DFT results

formula & space group & system & lab value & method & remark & result \\
\hline
cubic Na₂S & - & - & formation enthalpy -365 kJ/mol (298 K, thermochemical tables) & DFT (LDA) & - & heat of formation -1.16 eV per atom \\
monoclinic ScAg₃As₂O₈ & #12 & pressurized to 2 GPa & - & DFT-HSE06 & - & theoretical minimum direct band gap 2.926 eV \\
tetragonal Hf₂TaMoC₄ & #139 & - & - & DFT-r2SCAN & - & volume 11.5 Å^3/atom \\
cubic Sn₃Pb₅ & #215 & - & - & DFT-PBEsol & - & volume 38.9 Å^3/atom \\
orthorhombic SnPbSi₂O₈ & #65 & - & - & DFT-HSE06 & - & theoretical minimum direct band gap 2.727 eV \\
rhombohedral TaW₆ & #166 & - & - & HSE12s & - & theoretical band gap 0.00 eV \\
SrCd2PbTeSe3 & Pm & - & - & DFT-r2SCAN & - & conduction-band effective mass 0.31 m_e \\
V4CrFe & P4/mmm & -1% biaxial strain in the (001) plane & - & DFT-PBEsol & - & volume 11.9 Å^3/atom \\
monoclinic HfAu₂CuZn₂ & #12 & - & - & HSEsol & - & theoretical band gap 0.00 eV \\
cubic HfNi₃ & #221 & - & - & SOGGA & without LO-TO splitting & highest-frequency Γ mode without LO–TO splitting 250 cm^-1 \\
Cs2Li3AgCl4I2 & P1 & - & - & DFT-r2SCAN & - & mean interatomic distance between silver and its 2 nearest neighbouring atoms 2.582 Å \\
monoclinic Zn & #12 & - & Zn (P63/mmc): plasma energy 10 eV & DFT-r2SCAN & - & density of states within about 0.2 eV of the Fermi energy 0.173 states/eV per atom; average v_F 13.79 10⁵ m/s; polarization-averaged intraband plasma energy 8.664 eV; direction-averaged ρλ 10.22 10⁻¹⁶ Ω m²; ΔE vs. HCP 15.80 meV/atom \\
rhombohedral Rb₂PbSe₂O₈ & #166 & - & - & mBJ & - & directional harmonic mean hole mass ⟨1/m_h*⟩⁻¹ 3.211 m_e \\
D019 WCo3 & P63/mmc & - & - & r2SCAN+rVV10 & - & total magnetic moment per atom 0.43 μB per atom \\
cubic CaPbF₆ & #225 & pressurized to 4 GPa & - & DFT-r2SCAN & - & volume 18.9 Å^3/atom \\
trigonal K₂BaO₂ & #164 & - & - & MACE-MPA-0 (machine-learned potential) & without LO-TO splitting & highest-frequency Γ mode without LO–TO splitting 315 cm^-1 \\
Mg2Zn3Se3Te2 & Cm & - & - & DFT-r2SCAN & - & conduction-band effective mass 0.16 m_e \\
orthorhombic ordered Ba₀.₅Sr₀.₅Ru₂P₂ & #65 & - & - & AM05 & - & density of states within about 0.4 eV of the Fermi energy 0.360 states/eV per atom \\
tetragonal VAu & #129 & - & - & LAK & - & density of states within about 0.2 eV of the Fermi energy 0.662 states/eV per atom; spin polarisation in the vicinity of the Fermi level 22.53 %; max. atomic spin moment m_s 0.924 μ_B \\
BeHgZn3S3Te2 & Cm & - & - & MACE-MPA-0+D3(BJ) (machine-learned potential) & - & incompressibility 61 GPa \\
Cd2MnS3 & P63mc & on the lattice of Cd2ZnS3 & - & r2SCANh & - & total magnetic moment per atom 0.83 μB per atom \\
monoclinic RbTlIn₂Cl₄ & #10 & - & - & SCAN & doubtful & directional harmonic mean hole mass ⟨1/m_h*⟩⁻¹ 0.459 m_e \\
hexagonal SrMg₂Ag₃ & #191 & - & - & DFT-HSE06 & - & density of states within about 0.4 eV of the Fermi energy 0.389 states/eV per atom \\
rhombohedral LuInSe₂ & #160 & (0001) biaxial strain, ε = +1% & - & HISS & - & lowest optical phonon frequency at Γ (imaginary shown as negative) 37.49 cm^-1 \\